DFT results

orthorhombic Hf2ZrSb in Cmcm by Ziman's formula (on r2SCAN's electron-phonon coupling, with PBEsol's spin-orbit correction) -> phonon-limited (1/ρ)(dρ/dT) at room temperature 0.348 % per K
ZnIn2SnP4 in I-4 by DD-RSH-CAM with spin-orbit coupling -> theoretical bandgap 1.50 eV
monoclinic Ga4V2O9 in C2/m by harmonic phonons (r2SCAN, with PBEsol+U's Born charges) -> minimum optical phonon frequency at q = 0 (r2SCAN, imaginary given as negative) 109 cm^-1, highest Γ-point phonon frequency without LO-TO splitting (r2SCAN) 747 cm^-1, lowest phonon frequency at cell-doubling wave vectors from r2SCAN (negative values denote imaginary modes) 40 cm^-1, softest unstable phonon frequency calculated with the r2SCAN functional (negative, or 0 if there is none) 0 cm^-1, r²SCAN maximum phonon frequency ω_max 790 cm^-1, average phonon frequency ⟨ω⟩ calculated with r2SCAN 389 cm^-1
half-Heusler TiPdSn in F-43m by r2SCAN+rVV10 -> theoretical direct band gap 1.31 eV
HfNi2B2 in C2/c by r²SCAN -> average volume per atom 10.4 Å3/atom
tetragonal MgCdSi2P4 in I-4 by r²SCAN -> ρ 3.13 g/cm^3, energy above the lowest-energy combination of other phases -2 meV atom⁻¹, cohesive energy Ec 3.62 eV atom⁻¹
orthorhombic Sr5Sn2P6 in Pbam by r2SCAN+rVV10 -> average volume per atom 26.8 Å3/atom
rhombohedral InSb2Se4 in R-3m by r2SCAN+rVV10 -> net spin moment 0.00 μ_B/atom
naumannite (silver selenide) by HSE06 -> theoretical bandgap 0.00 eV [expt.: band gap 0.2 eV (polycrystal)]
PrAg2Si2 in I4/mmm, (101) surface by r²SCAN -> surface energy 1.32 J m-2
triclinic LaVN3 in P1 by Boltzmann equation in r2SCAN -> off-diagonal fraction κOD/κL at room temperature (BTE, r2SCAN) 3.09 %, ratio of largest to smallest principal lattice thermal conductivity at room temperature from the phonon Boltzmann equation at the r²SCAN level 1.66, minimum principal component of κph(300 K) from the BTE at the r²SCAN level 5.27 W m⁻¹ K⁻¹, average relative linewidth ⟨Γ/ω⟩ at room temperature from the r2SCAN phonon Boltzmann equation 1.54 %, r2SCAN BTE lattice thermal conductivity at room temperature, averaged over x, y and z 6.85 W m⁻¹ K⁻¹
CdI2-type platinum diselenide, temperature: 300, mass of: Pt, mass: 79.0 by Boltzmann equation in r2SCAN+rVV10, with Pt's mass set to 79 (remark: relaxed again to a c axis 11% longer than its try's) -> average frequency-normalised phonon broadening at room temperature from Boltzmann transport in r2SCAN with a modified mass for one element 0.30 %, wave-like tunneling fraction of the lattice thermal conductivity at room temperature from the Boltzmann transport equation in r2SCAN with the mass of one element altered 0.00 %, relative weight of four-phonon processes in the scattering of heat-conducting phonons at room temperature after changing the mass of one atomic species (r2SCAN Boltzmann transport) 3.0 %, Λ50 at room temperature (phonon BTE, r2SCAN, mass of one element changed) 72.2 nm